formula  symmetry  case  method  remark  result  experiment
TiF₂ (titanium(II) fluoride)  No. 225  -  r²SCAN  -  theoretical density 4.191 g cm⁻³; mean nearest-neighbour distance 2.227 Å; cell parameter a 5.143 Å; average distance from the F site to its 4 nearest neighbors 2.227 Å  a = 5.156 Å (fluorite); TiF2 (phase not stated): density = 3.79 g/cm³ (powder, 298 K)
BiAsTe₂  No. 156  -  vdW-DF-cx  -  ΔEf -0.09 eV per atom  -
Ba₃Ti₄Cr₂O₁₅  No. 5  -  PBE+U  -  cell parameter a 16.88 Å; lattice constant b 4.027 Å; c 9.296 Å; lattice angle β of the conventional cell 102.2 °  -
In₂SbF  No. 187  -  rev-vdW-DF2  -  theoretical density 6.124 g cm⁻³; mean nearest-neighbour distance 2.834 Å; cell parameter a 3.337 Å; c 20.82 Å; average first-shell bond length around the In site 2.903 Å  -
α-germanium(II) telluride  No. 160  at a pressure of 3 GPa  DFT-LDA  without LO-TO splitting  highest Γ-point phonon frequency 129 1/cm  GeTe (rhombohedral, R3m) at ambient pressure: highest zone-centre phonon = 122 cm⁻¹ (A1 mode, Raman)
MgS  P63mc  -  DFT-LDA  -  cell volume per atom 22.4 Å³ per atom  MgS (Fm-3m): volume = 17.61 Å³/atom (diffraction)
HfTiIr₂Si₄  No. 6  -2% isotropic strain within the (001) plane  PET-MAD-S 1.6 (machine-learned potential)  -  cell volume per atom 14.7 Å³ per atom  -
CrMoO6  -  sheet  LDA+U  -  hole conductivity effective mass (directional harmonic mean) 1.057 m0  -
Cu₂CdSnO₄  No. 164  at a pressure of 16 GPa  LDA (VWN)  -  total magnetic moment per atom 0.00 Bohr magnetons per atom  -
ZrBeSi  No. 194  (101̄0) biaxial strain, ε∥ = +1.5%, ε⊥ = 0  CHGNet 0.3.0 (machine-learned potential)  -  energy relative to the unstrained structure 5.092 meV atom⁻¹; mean in-plane stress σ∥ (positive = tensile) 3.795 GPa  -
ScY2AlN4  P4mm  -  GGA-PBE  -  theoretical smallest valence-to-conduction band gap at the same k-point 0.271 eV  -
GaSb (gallium(III) antimonide)  No. 225  -  rev-vdW-DF2  -  ΔEf 0.04 eV per atom  GaSb (F-43m): formation enthalpy = -45.91 kJ/mol, or -0.2379 eV/atom (298 K, tin solution calorimetry)
HgV2P4O14  P-1  -3% biaxial strain in the (010) plane  r²SCAN  -  maximum distance from V to its first-shell neighbors 2.049 Å  -
FeGaSn  No. 64  -  GGA-PBE  -  cell parameter a 10.85 Å; lattice constant b 6.344 Å; c 6.361 Å  -
MnCoFe₆  No. 25  at a pressure of 16 GPa  GGA-PBE  -  DOS near EF (about ±0.2 eV) 1.184 states/eV per atom  -
BiGe₂SbS₅  -  2D slab  SCAN  doubtful  conduction band minimum below the vacuum level 4.90 eV  -
BaLaCo₂O₆  No. 123  (001) biaxial strain, ε∥ = +2%, ε⊥ = 0  GGA-PBEsol  doubtful  largest atomic spin magnetic moment 1.742 μB; energy relative to the unstrained structure 9.805 meV atom⁻¹  -
SiSn  P63mc  -  GFN1-xTB (tight binding)  -  cell volume per atom 27.5 Å³ per atom  -
HgZnSeTe  R3m  -  DFT-LDA  -  lowest optical phonon frequency at Γ (imaginary shown as negative) 30.82 1/cm  -
AlGaNAs  R3m  -  GGA-PBEsol  -  theoretical density 4.308 g cm⁻³; mean nearest-neighbour distance 2.327 Å; cell parameter a 3.064 Å; c 26.41 Å; average distance from the Al site to its 3 nearest neighbors 1.770 Å  -
GaAlAsP  Pm  -  GLLB-SC  -  theoretical smallest valence-to-conduction band gap at the same k-point 2.362 eV  -
As₄O₃S₃  No. 5  -  MACE-MPA-0+D3(BJ) (machine-learned potential)  -  bulk modulus B 22 GPa  -
MgZn₃S₄  No. 6  +1.2% [010] uniaxial strain  RPBE  -  cell volume per atom 22.2 Å³ per atom  -
BaTiGe  No. 129  (001) biaxial strain, ε∥ = +1.6%, ε⊥ = 0  GGA-PBE  -  DOS near EF (about ±0.2 eV) 1.385 states/eV per atom; energy relative to the unstrained structure 3.595 meV atom⁻¹; mean in-plane stress σ∥ (positive = tensile) 1.183 GPa  -
SnGe₂Se₃  No. 139  -  GGA-PBE  -  ΔEf -0.27 eV per atom  -
TaWB4  P-6m2  -  r²SCAN  -  theoretical band-gap energy 0.00 eV  -
In3GaAsSb3  Pmm2  -  PET-OMat-S (machine-learned potential)  -  bulk modulus B 41 GPa  -
Fe₃CoPdNi  No. 38  +0.75% [001] uniaxial strain  GGA-PBEsol  -  DOS near EF (about ±0.2 eV) 0.855 states/eV per atom; spin polarisation near the Fermi level -54.27 %; largest atomic spin magnetic moment 2.773 μB; energy relative to the unstrained structure 0.260 meV atom⁻¹; axial stress under uniaxial loading (tensile positive) 0.896 GPa  -
PbZrO₃ (lead(II) zirconate)  No. 221  -  GGA-PBE  -  cell volume per atom 14.7 Å³ per atom  PbZrO3 (Pbam): volume = 14.27 Å³/atom (100 K, diffraction)
zinc-blende PbTe  F-43m  -  r2SCAN+rVV10  -  relative energy (rocksalt phase = 0) 317.9 meV atom⁻¹  -
Tl₂CdSe₂O₆  No. 166  in the unit cell of K₂CdSe₂O₆  GGA-PBE  doubtful  conduction-band effective mass 0.79 m0  -
GeSSe  -  sheet, +0.8% biaxial strain in its plane  GGA-PBEsol  doubtful: the gap is so narrow that the bands may be crossed or inverted  theoretical smallest valence-to-conduction band gap at the same k-point 0.688 eV  -